rSCAN gives Mg3HgS3Te (Pmm2, #25) a mean atomic volume of 25.6 Å³/atom.
r2SCAN predicts that Rb2ZnBr4 (I4/mmm, #139) has a mean atomic volume of 33.6 Å³/atom. Experiment gives Rb2ZnBr4 (Pna21) a volume of 35.64 Å³/atom (diffraction).